With DFT (r2SCAN), we obtain for FeB (Cmcm) (+6.75% shear strain between [100] and [001]) a magnetic moment of 0.96 μB per atom. Measurements on unstrained FeB (Pnma) find a saturation moment per atom of 0.549 μB (powder, magnetometry). Calculations on Au₅Mn (P-62m, #189) (sheared by +6.75% between the [0001] and [1-100] axes) with MS-PBEl yield a magnetic moment of 0.75 μB per atom.